First-principles data

According to r²SCAN+D3(BJ), WMoAs₂Br₂ (P3m1, trigonal) has a cell volume per atom of 20.4 Å³/atom. According to DFT (r2SCAN), SrLaRu₂Ge₂ (P4mm, tetragonal) has a calculated electronic band gap of 0.00 eV. At the DFT (PBEsol) level, RhSn₂ (Cmce, orthorhombic) (+1% uniaxial strain along [100]) shows a strain energy of 0.874 meV per atom and a stress along the uniaxial loading direction (positive for tension) of 1.435 GPa. According to DFT (PBEsol), Cd₃Be₅Te₈ (R3m, rhombohedral) has a me* of 0.39 m0. According to SCAN, InTe (Pm-3m) (at 3 GPa) has a cell volume per atom of 26.3 Å³/atom. As measured, InTe (Fm-3m) at ambient pressure has a volume of 29.22 Å³/atom (diffraction). At the OFR2 level, AlYAg₂ (Fm3̄m, cubic) shows a cell volume per atom of 19.2 Å³/atom. According to DFT (r2SCAN), LaSc3As4 (Cmmm) has a cell volume per atom of 22.9 Å³/atom. According to PET-OMat-S (machine-learned potential), IrCo2Ni2 (C2/m) has an isotropic shear modulus μ (Hill approximation) of 101.2 GPa, a Hill Young's modulus EH of 256.6 GPa, a VRH Poisson's ratio of 0.268, a longitudinal wave speed cL in a polycrystal of 5.127 km s⁻¹, an isotropic aggregate VS of 2.886 km s⁻¹ and a θD^el of 421.2 K. At the MS-PBEl level, HfTiMo₂N₂ (Pm, monoclinic) shows an electronic density of states near the Fermi level (within about 0.2 eV) of 0.430 states/eV per atom. At the PET-OMat-S (machine-learned potential) level, Nb₅Ag₃ (Cmm2, orthorhombic) (remark: without LO-TO splitting) shows an ω_max(Γ) of 195 1/cm. According to optB88-vdW, Na2ScFeO4 (P2/m) has a largest atomic spin magnetic moment of 3.908 μB. According to DFT (PBEsol), Cu5S (C2/m) (remark: without LO-TO splitting) has an ω_max(Γ) of 229 1/cm.